1. W2MoS4Se2 in Cm, #8, nanosheet, thickness of 2 layers: rev-vdW-DF2 (remark: doubtful) valence band maximum below the vacuum level 5.49 eV
2. GaAl2P2As in Imm2, #44, (010) surface plane, 3.9 Å thick film: LDA valence band maximum below the vacuum level 5.83 eV
3. wurtzite-derived MgGeN2, (010) surface plane, 16.6 Å thick film: PBE valence band maximum below the vacuum level 5.46 eV
4. Al2O3, (0001) film, about 9 Å thick, with Sc for the outermost Al: PBEsol valence band maximum below the vacuum level 2.97 eV
5. MgZn2O3 (magnesium zinc oxide) in Cmc2_1, #36, (110) surface plane, 9.7 Å thick film: PBEsol valence band maximum below the vacuum level 5.75 eV
6. SnGe2STe2 in Cm, #8, (010) surface plane, 6.3 Å thick film: HSE06@PBE valence band maximum below the vacuum level 4.97 eV
7. BN in F-43m, (110) surface, 6.4 Å film: r2SCAN valence band maximum below the vacuum level 6.79 eV
8. tetragonal SrHfO3, (100) surface plane, 11.4 Å thick film: PBEsol valence band maximum below the vacuum level 6.10 eV
9. PbSnTe2 (lead tin telluride) in P4/mmm, #123, (110) surface plane, 6.4 Å thick film: LAK valence band maximum below the vacuum level 4.09 eV
10. WSeS in C2/m, #12, nanosheet, layer count 1: PBE valence band maximum below the vacuum level 5.36 eV
11. Cd5S2Se2Te in I-4m2, #119, (100) surface plane, 4.3 Å thick film: PBEsol valence band maximum below the vacuum level 5.35 eV
12. double perovskite Cs2AgInF6 in Fm-3m, (110) surface, 12.7 Å film: PBE+D3 valence band maximum below the vacuum level 5.79 eV
13. Ga5As2Sb3, (100)-oriented film, parent-cubic {110} orientation, with a thickness of about 8 Å: HSE06 valence band maximum below the vacuum level 5.08 eV
14. Te, (10-11)-oriented film, about 10 Å thick, with sulfur in place of the outermost tellurium: r2SCAN valence band maximum below the vacuum level 5.55 eV
15. ZrTiO4 in P2/c, (001) surface, 7.6 Å film: LDA valence band maximum below the vacuum level 6.18 eV
16. rock-salt SrSe in Fm-3m, #225, (110) surface plane, 13.2 Å thick film: LAK valence band maximum below the vacuum level 4.39 eV
17. Al2SeS in R3m, #160, nanosheet, thickness of 3 layers: MS2 valence band maximum below the vacuum level 5.96 eV
18. roquesite (CuInS2), (110) surface plane, 7.9 Å thick film: PBE valence band maximum below the vacuum level 5.11 eV; vs experiment: CuInS2 (I-42d): ionisation energy = 5.05 eV
19. InGa2As3 in Cmc21, (010) surface, 7.1 Å film: HSE06@PBE valence band maximum below the vacuum level 5.30 eV
20. Al2CO in P-6m2, #187, (11-20) surface plane, 5.1 Å thick film: LDA valence band maximum below the vacuum level 5.07 eV
21. Na3Li3Cl4I2 in P2/m, #10, (110) surface plane, 3.5 Å thick film: PBEsol valence band maximum below the vacuum level 6.25 eV
22. HfZrO4 (hafnium zirconium oxide) in Cmmm, #65, (100) surface plane, 10.2 Å thick film: AM05 valence band maximum below the vacuum level 6.76 eV
23. Ta2O5 (tantalum oxide) in Cmmm, #65, (010) surface plane, 19.5 Å thick film: HSE06@PBE valence band maximum below the vacuum level 6.82 eV
24. β-GaSe in P6_3/mmc, #194, nanosheet, layer count 1: LDA valence band maximum below the vacuum level 6.04 eV; vs experiment: GaSe (phase not stated): ionisation energy = 5.4 eV
25. SnS2 (tin sulfide), nanosheet: r2SCAN valence band maximum below the vacuum level 7.12 eV
26. anatase HfO2, (001) surface plane, 5.2 Å thick film: HSE06@PBE valence band maximum below the vacuum level 7.11 eV
27. Sb2Se3 in Pnma, #62, nanosheet, thickness of 3 layers: LDA valence band maximum below the vacuum level 5.12 eV; vs experiment: Sb2Se3 (orthorhombic, Pbnm setting, Pnma): ionisation energy = 5.13 eV ((100) face, XPS valence band edge and secondary electron cut-off)
28. MgCdAsCl in P3m1, #156, (11-20) surface plane, 4.4 Å thick film: r2SCAN valence band maximum below the vacuum level 5.60 eV
29. α-Ga2O3 in R-3c, (0001) surface, 9.1 Å film: PBE0@PBE valence band maximum below the vacuum level 8.56 eV
30. Hf2TiS6 in C2/m, sheet, 1 layer: optB86b-vdW valence band maximum below the vacuum level 6.26 eV
31. ScInN2, (010) film, about 9 Å thick, with Al for the outermost Sc: PBE valence band maximum below the vacuum level 4.71 eV
32. AgAsO2 in C2, #5, (001) surface plane, 6.3 Å thick film: HSE06@PBE valence band maximum below the vacuum level 6.06 eV